SevenNet-l3i5 (machine-learned potential) run on cubic GaSr3O in Pm-3m, No. 221 finished: volume = 27.6 Å³/atom
r2SCAN+D3(BJ) run on Ba2As in Fm-3m finished: volume = 39.5 Å³/atom; vs experimental value: Ba2As (I4/mmm): volume = 38.07 Å³/atom (diffraction)
HSE06 run on cubic LaKFr2I6 in Fm-3m, No. 225 finished: volume = 55.6 Å³/atom
PBEsol run on cubic GaCuPdIr in F-43m, No. 216 finished: volume = 13.3 Å³/atom
PBEsol run on tetragonal IrZrBa in P4/nmm, No. 129 finished: volume = 26.9 Å³/atom
PET-OMat-S (machine-learned potential) run on Mg2HgZn2S5 in R3m finished: volume = 22.7 Å³/atom
r2SCAN+D3(BJ) run on orthorhombic selenium oxydifluoride (SeOF2) in Pca2_1, No. 29, at 8 GPa finished: volume = 12.4 Å³/atom; vs experimental value: SeOF2 (Pca21) at ambient pressure: volume = 16.44 Å³/atom (diffraction)
AM05 run on hexagonal Al3Ga2NiSc3 in P-62m, No. 189 finished: volume = 16.7 Å³/atom
PBEsol run on monoclinic Rb4HCl2Br in P2/m, No. 10, uniaxial strain ∥ [100]: -1% finished: volume = 34.7 Å³/atom
optB86b-vdW run on rhombohedral Mg4NaAs3 in R-3m, No. 166 finished: volume = 23.2 Å³/atom
PBEsol run on rhombohedral ordered Si0.5Sn0.5 in R-3m, No. 166 finished: volume = 26.6 Å³/atom
r2SCAN run on K3LuTa2O8 in P-3m1 finished: volume = 17.1 Å³/atom
PBEsol run on rhombohedral P4Te3 in R-3m, No. 166 finished: volume = 21.5 Å³/atom
HSE06 run on monoclinic ordered Mg0.5Cd0.5Se in Cm, No. 8, at 1 GPa finished: volume = 27.1 Å³/atom
MACE-MPA-0 (machine-learned potential) run on hexagonal CoZr6Se2 in P-62m, No. 189 finished: volume = 19.3 Å³/atom
BEEF-vdW run on trigonal TiTaN2 in P31m, No. 157 finished: volume = 11.1 Å³/atom